Calculated properties

Calculations on tetragonal UOs2Si2 in I4/mmm with r2SCAN meta-GGA yield a largest atomic moment of 2.14 μB, a magnetisation of 0.00 T, a size of the spin polarisation at Fermi level of 0.0 % and a lead of parallel spins over the best other order of -5 meV per magnetic atom. Calculations on orthorhombic CsAuO2 in Cmcm with r2SCAN+rVV10 yield a net moment of 0.00 μB/atom. Calculations on rhombohedral KLuO2 in R-3m with r2SCAN meta-GGA yield an energy of formation of -3.01 eV/atom. With r2SCAN+U+rVV10, we obtain for monoclinic Hg2MnI6 in P2/c a density of 5.59 g/cm³ and an energy above competing phases of 28 meV/atom. With DFT-LDA, we obtain for Bi2Ge2Te5 in P-3m1 a volume of 29.2 Å³/atom. Calculations on tetragonal RbAlSe2 in I-42d with r2SCAN+rVV10 yield a net moment of 0.00 μB/atom. With r2SCAN+U, we obtain for monoclinic vanadyl arsenate in Cc a density of 3.91 g/cm³ and an energy above competing phases of -24 meV/atom. Calculations on rhombohedral ScInF6 in R-3 with r2SCAN meta-GGA yield an energy of formation of -3.53 eV/atom. With r2SCAN+U, we obtain for trigonal Mn3As2 in P-3m1 a largest atomic moment of 4.52 μB, a magnetisation of 0.00 T and a lead of parallel spins over the best other order of -225.4 meV per magnetic atom. In experiments on Mn3As2 (C2/m), the ordered moment is 4.48 μB (for Mn, give or take 0.13, the largest of four Mn sites, at 3 K, by neutron diffraction, on a powder) and the net moment is 0.198 μB/atom (in a field of 10 kOe, at a low temperature, by magnetometry, on a powder). With HSE06 hybrid DFT, we obtain for rhombohedral Pb2MgTeO6 in R3 a theoretical band gap of 4.06 eV. With HSE06 hybrid DFT, we obtain for rhombohedral Li5Ga2Al3O10 in R3m a theoretical band gap of 6.29 eV. With DFT (PBE), we obtain for orthorhombic Ni2MnF6 in Cmmm a density of 4.37 g/cm³, an energy above competing phases of 22 meV/atom and a cohesive energy of 4.18 eV/atom. Calculations on monoclinic LiFeCr2O7 in C2 with r2SCAN+U yield a largest atomic moment of 3.93 μB, a magnetisation of 0.28 T and a lead of parallel spins over the best other order of -48.1 meV per magnetic atom. With r2SCAN meta-GGA, we obtain for BaCdBiSb in I4/mmm a density of 7.19 g/cm³, an energy above competing phases of -2 meV/atom, a cohesive energy of 2.72 eV/atom and a states at Fermi level of 0.14 per eV per atom. With r2SCAN+rVV10, we obtain for SrHf2O4F2 in Pbcn a volume of 12.6 Å³/atom. With r2SCAN+rVV10, we obtain for triclinic Tl3InAs2 in P-1 a volume of 28.8 Å³/atom.